Calculations on WAs₂ (tungsten diarsenide) (space group C2/m) (+2.4% equibiaxial strain in (001), other strain components zero) with HSE06 yield a near-Fermi-level density of states (DOS, window half-width ≈ 0.2 eV) of 0.320 states/eV per atom.
Experimentally, BaMo2O11Se2 (Cmc21) has a = 15.883, b = 7.887, c = 7.78 Å (single crystal, single-crystal diffraction, on the paper's own axes). With PBEsol, we obtain for BaMo₂O₁₁Se₂ (space group Cmc2₁) ((010) biaxial strain, ε = +1.5%) a cell parameter a of 16.14 angstrom, a b-axis lattice constant of 7.761 angstrom, a c lattice constant of 7.913 angstrom, a density of 4.445 g/cm^3, a ⟨dNN⟩ of 1.801 angstrom and a smallest first-neighbour distance of molybdenum of 1.721 angstrom.
With rev-vdW-DF2, we obtain for CoI3 (space group C2/m) (-1.6% uniaxial strain along [010]) (remark: doubtful) a CBM effective mass of 1.12 mₑ.
With PBEsol, we obtain for MnPt₆Ta (space group P4/mmm) a K0 of 267 GPa.
With PBEsol, we obtain for epsilon-titanium monoxide ((0001) biaxial strain, ε = -0.75%) (remark: doubtful: the average over energy may be far from the value at the Fermi level itself, and can even change the other way) a near-Fermi-level density of states (DOS, window half-width ≈ 0.2 eV) of 0.156 states/eV per atom.
With PBEsol, we obtain for Mg2ZrSnO6 (space group R3) a wavenumber of the lowest-lying optical phonon at the Brillouin zone centre (negative if imaginary) of 191.8 cm^-1, a direction-averaged optical dielectric constant of 4.152, a polarization-averaged long-wavelength refractive index of 2.038 and a ne − no of -0.024.
With PBEsol+DMFT, we obtain for FeGa₅Ta (space group P4/mmm) a largest screened d-shell local moment in the paramagnetic phase of 0.224 μ_B, a largest instantaneous d-shell magnetic moment of 1.681 μ_B and a QP mass enhancement of 1.160.
With rVV10, we obtain for COS (carbonyl sulfide) (space group R3m) (at 0.5 GPa) a calculated VBM–CBM gap of 4.32 eV.
Calculations on C₂CdGaMn₄ (space group P6̄m2) (in the Mn₄ZnGaC₂ lattice) with r2SCAN yield a ⟨dNN⟩ of 2.142 angstrom and an average distance from the Cd site to its 12 nearest neighbors of 2.839 angstrom.
With r2SCAN+D3(BJ), we obtain for CS₂ (carbon disulfide) (space group P4₂/mnm) (at 0.5 GPa) a V/N of 25.0 Å³/atom.
Calculations on Al₅Pt₂Rh₃ (space group P4/mmm) with PBEsol yield a calculated VBM–CBM gap of 0.00 eV.
Calculations on Al2NbVO8 (space group Pmma) (+2.4% biaxial strain in the (001) plane) with PBEsol yield a calculated direct gap Eg,dir of 2.968 eV.